Computed values

PBE0@PBE predicts that GeSiO4 (space group Cmmm) (+3% biaxial strain in the (001) plane, other dimensions held) has a calculated smallest direct gap of 5.121 eV. SCAN gives GaAlN2 (gallium aluminum nitride) (space group R-3m) a calculated smallest direct gap of 3.497 eV. PBE0@PBE gives a 2D form of cadmium iodide (CdI2) a calculated smallest direct gap of 4.392 eV. HSE03 gives rutile manganese(II) fluoride (space group P42/mnm) a calculated smallest direct gap of 4.628 eV and a largest spin moment on one atom of 4.631 μB. Measurements on it find a band gap of 9.0 eV (rutile) and an ordered moment of 5 μB (rutile, for Mn). PBE predicts that a sheet of CaHI has a calculated smallest direct gap of 4.269 eV. HSE06 gives AlCu2InO4 (space group P-3m1) a calculated smallest direct gap of 3.195 eV. HSE06@PBE gives W2Mo2SeTe7 (space group Pm) a calculated smallest direct gap of 1.298 eV. SCAN predicts that PbTiO4 (lead titanium oxide) (space group Cmmm) (on the lattice of PbGeO4) has a calculated smallest direct gap of 1.478 eV. LDA predicts that In3AlN4 (space group Cm) has a calculated smallest direct gap of 0.388 eV. HSE06@PBE gives WMo3Te8 (space group Pmm2) (+2% uniaxial strain along [001], other dimensions held) a calculated smallest direct gap of 1.324 eV. PBE0@PBE predicts that HfMoO5 (space group C2) (at 8 GPa) has a calculated smallest direct gap of 4.518 eV. PBEsol predicts that GaN (space group P63/mmc) has a calculated smallest direct gap of 2.025 eV. In the lab, GaN (P63mc) shows a band gap of 3.45 eV (298 K, direct). B3LYP gives CuAu-I ordered InGaAs2 (space group P-4m2) (remark: doubtful: the run may have ended in a false, metastable or unconverged electronic or spin state) a calculated smallest direct gap of 0.346 eV. When Ga0.5In0.5As (alloy, F-43m) is measured, the band gap is 0.81 eV. HSE06 gives Sn8S2Se3Te3 (space group Pmm2) (+2% biaxial strain in the (010) plane, other dimensions held) a calculated smallest direct gap of 0.466 eV. revPBE predicts that Hf3SnO8 (hafnium tin oxide) (space group P-4m2) has a calculated smallest direct gap of 2.181 eV. HSEsol predicts that NaBiS2 (space group R-3m) (+2.25% biaxial strain in the (0001) plane) has a calculated smallest direct gap of 2.074 eV. Measurements on NaBiS2 (alloy, Fm-3m) find a band gap of 1.4 eV (nanostructure, optical absorption).